triclinic GaClBr2 (P1, triclinic) / SOGGA11 / calculated minimum direct band gap 3.261 eV
tetragonal BeHgSn2As4 (I-4, tetragonal) / HSE / calculated minimum direct band gap 0.467 eV
tetragonal GaNbO4 (I-4, tetragonal) / HSE / calculated minimum direct band gap 6.576 eV
CdZn3Se4 (P-4m2), +0.75% biaxial strain in the (110) plane / HSE / calculated minimum direct band gap 1.947 eV / strain-induced change in total energy 0.596 meV atom⁻¹ / mean in-plane stress (negative in compression) 0.515 GPa [measured: CdZn3Se4 (alloy, F-43m): band gap = 2.46 eV (film, 15 K, photoluminescence)]
cubic TiRuIrGa (F-43m, cubic) / HSE / calculated minimum direct band gap 0.606 eV
alpha-GeTe (R3m), +1.5% shear strain between [0001] and [1-100] / mTASK / calculated minimum direct band gap 0.965 eV
monoclinic AlNH2 (Cm, monoclinic) / HSE06+D3(BJ) / calculated minimum direct band gap 5.587 eV
monoclinic In2AlP2As (Cm, monoclinic) / DD-RSH-CAM / calculated minimum direct band gap 1.667 eV